DFT results

* NiCu₉ (#187): EAM (force field) volume 11.9 Å³/atom
* BaCu₂O₂ (#141): rigid-ion Morse (force field) (remark: doubtful: it relaxed to a cell whose proportions differ from the given one's by over 8%) volume 16.0 Å³/atom [experimental value: volume 16.48 Å³/atom (diffraction)]
* HfNb4N5 (Immm): CHGNet 0.3.0 (machine-learned potential) volume 11.2 Å³/atom
* magnesium metasilicate (#161): GGA-PBE volume 8.6 Å³/atom [experimental value: MgSiO3 (Pbca): volume 10.42 Å³/atom (diffraction)]
* ordered Mg₀.₅Zn₀.₅O (#26), ε_[100] = +3%, uniaxial: rigid-ion Morse (force field) volume 11.9 Å³/atom
* Ga₂AsBi (#115), pressurized to 2 GPa: DFT-LDA volume 21.2 Å³/atom
* ordered ZnSn₀.₅Ge₀.₅O₃ (#12), ε_[001] = +2%, uniaxial: r²SCAN volume 11.6 Å³/atom
* TiSiGe (#62): GGA-PBEsol volume 14.8 Å³/atom
* mercury monobromide (#139): rev-vdW-DF2 volume 30.8 Å³/atom [experimental value: volume 30.00 Å³/atom (diffraction)]
* Fe3Co7 (Amm2), +2% biaxial strain in the (001) plane: GGA-PBEsol volume 10.8 Å³/atom
* 10H-carborundum (#156), ε_[0001] = -1.2%, uniaxial: GFN1-xTB (tight binding) volume 11.2 Å³/atom [experimental value: unstrained SiC (P3m1): volume 10.34 Å³/atom (diffraction)]
* MgPdF4 (Cmmm), +1% biaxial strain in the (010) plane: PET-MAD-S 1.6 (machine-learned potential) volume 12.5 Å³/atom
* TaNbSe₅ (#63): GGA-PBE volume 40.1 Å³/atom
* Ta2NbW2C5 (R-3m): GGA-PBEsol volume 10.7 Å³/atom
* ordered Ta₀.₄Nb₀.₆C (#166): r²SCAN volume 11.2 Å³/atom
* Mn2FeCo (P4/mmm): SevenNet-l3i5 (machine-learned potential) (remark: doubtful: it relaxed to a cell whose proportions differ from the given one's by over 8%) volume 10.5 Å³/atom